DFT results

| crystal | symmetry | case | theory | remark | result | experiment |
|---|---|---|---|---|---|---|
| RuCr₈ | No. 139 | +1.5% (001) biaxial strain | MACE-MPA-0 (machine-learned potential) | - | E_strain 7.369 meV/atom; average in-plane stress (σxx + σyy)/2 (tensile > 0) 6.426 GPa | - |
| HfNb2WC3 | R3m | - | PET-OMat-S (machine-learned potential) | - | Hill-averaged shear modulus GH 82.73 GPa; E_Hill 223.9 GPa; single-crystal elastic constant C11 457.1 GPa; single-crystal elastic constant C12 141.8 GPa; single-crystal elastic constant C13 162.4 GPa; single-crystal elastic constant C33 441.4 GPa | - |
| AlY₄As₅ | No. 87 | - | r²SCAN | - | electronic DOS in a window of about ±0.2 eV centered on the Fermi energy 0.063 states/eV per atom | - |
| ScPt2Cd | P4/mmm | at 10 GPa | r²SCAN | - | volume per atom 16 A^3/atom | - |
| ScInSe₂ | No. 123 | - | r²SCAN | - | E_f -1.1 eV atom⁻¹ | - |
| C4H6O2 | P21/c | at 3 GPa | r2SCAN+D3(BJ) | - | calculated bandgap 5.3 eV | - |
| CSi₅ | No. 155 | - | GFN1-xTB (tight binding) | - | volume per atom 18 A^3/atom | - |
| Rh₂Mo | No. 139 | - | RPA@r2SCAN | - | E_f -0.1 eV atom⁻¹ | - |
| CrVO₂ | No. 166 | uud state | vdW-DF2 | - | net magnetic moment μ 0.2 μ_B/atom | - |
| C11H7N | P21 | at 1.5 GPa | HSE06+D3 | - | calculated bandgap 3.3 eV | - |
| Nb₂CoLaO₇Br | No. 123 | +1.5% (001) biaxial strain | HSE | - | largest local magnetic moment (spin contribution) 2.701 μ_B | - |
| chalcopyrite CuAlSe2 | I-42d | +3% biaxial strain in the (100) plane | MS-B86bl | - | mh* (harmonic average over directions) 0.429 m_0; E_strain 9.287 meV/atom; average in-plane stress (σxx + σyy)/2 (tensile > 0) 2.428 GPa | - |
| Al₄GaInSb₄As₂ | No. 8 | - | GGA-PBEsol | - | volume per atom 28 A^3/atom | - |
| Zr₃B₂ | No. 127 | - | PET-OMat-S (machine-learned potential) | - | volume per atom 15 A^3/atom | - |
| V₂ZrS₄ | No. 8 | in the unit cell of ZrV₂Se₄ | r²SCAN | - | mean nearest-neighbour distance 2.557 angstrom; average distance from the S site to the atoms in its nearest-neighbour shell 2.629 angstrom | - |
| CaSr₂NAs | No. 74 | - | r²SCAN | - | mh* (harmonic average over directions) 0.307 m_0 | - |
| CuCoTi | No. 107 | at a pressure of 7.5 GPa | PBEsol+DMFT | - | largest paramagnetic-state d-shell local moment at long times 0.319 μ_B; maximum equal-time d-shell moment 1.619 μ_B; effective mass enhancement 1.408 | - |
| C₅H₅Br₃GaN | No. 14 | - | HSE06+D3(BJ) | - | E_f -0.4 eV atom⁻¹ | - |
| CSi₄ | No. 44 | - | HSE | doubtful: it includes the strain energy of another functional's geometry | E_f 0.2 eV atom⁻¹ | - |
| Al₂Ga₂PAs₃ | No. 156 | under uniaxial strain of +2% in the [0001] direction, other dimensions fixed | LC-ωPBE | - | calculated bandgap 6.1 eV | - |
| C12H8O2S | C2/c | at 0.5 GPa | PET-OMat-S+D3(BJ) (machine-learned potential) | - | volume per atom 10 A^3/atom | C12H8O2S (C2/c) at ambient pressure: volume = 10.61 Å³/atom (173 K, diffraction) |
| Ga₃Co₂ | No. 164 | ε_[0001] = -1%, uniaxial | r²SCAN | - | average lateral strain 0.223 % | - |
| In₄HgPd | No. 227 | - | BEEF-vdW | - | electronic DOS in a window of about ±0.4 eV centered on the Fermi energy 0.372 states/eV per atom | - |
| V₂MnTe₄ | No. 8 | - | BEEF-vdW | - | net magnetic moment μ 0.5 μ_B/atom | - |
| Al₃Pd₄La₂Si | No. 115 | - | SevenNet-0 (machine-learned potential) | - | single-crystal elastic constant C44 14.01 GPa; νH 0.427; speed of sound (longitudinal, polycrystalline) 4.128 km s⁻¹; polycrystalline shear wave velocity 1.474 km s⁻¹; Debye temperature from elastic wave velocities 184.6 K | - |
| SnNb₂ | No. 139 | - | r²SCAN | - | E_f -0.2 eV atom⁻¹ | - |
| PtBa₄ | No. 221 | +0.75% (001) biaxial strain | HISS | - | volume per atom 54 A^3/atom | - |
| In₇Te | No. 225 | ε_[111] = +1.6%, uniaxial | HSE | - | volume per atom 28 A^3/atom | - |
| Mg2GaVO6 | R3 | - | r²SCAN | - | mh* (harmonic average over directions) 1.253 m_0 | - |
| CdSnSTe | Pm | - | GGA-PBEsol | - | ρ 6.301 g/cm3; mean nearest-neighbour distance 2.707 angstrom | - |
| Sn₃Ge₂Si₇ | No. 156 | +1% (112̄0) biaxial strain | MACE-MPA-0 (machine-learned potential) | - | volume per atom 25 A^3/atom | - |
| AgBC₄N₄ | No. 215 | - | r²SCAN | - | 50th-percentile optical transition energy 8.196 eV | - |